rev-vdW-DF2 predicts that cubic nickel oxide (+0.75% equibiaxial strain in (001)) (remark: not the ground state) has a V/N of 9 Å3/atom. Measurements on unstrained NiO (Fm-3m) find a volume of 9.08 Å³/atom (diffraction).
PBEsol gives Mo (Im-3m) (started as bcc) a V/N of 15 Å3/atom. Experimentally, it has a volume of 15.58 Å³/atom (diffraction).
SevenNet-0 (machine-learned potential) gives ordered Si$_{0.5}$Ge$_{0.125}$Sn$_{0.375}$ (Cm, no. 8) (-3% equibiaxial strain in (001)) (remark: doubtful: it relaxed to a cell whose proportions differ from the given one's by over 8%) a V/N of 25 Å3/atom.
PBEsol predicts that CrNbN2 (P4/mmm) (+0.8% uniaxial strain along [001]) has a V/N of 10 Å3/atom.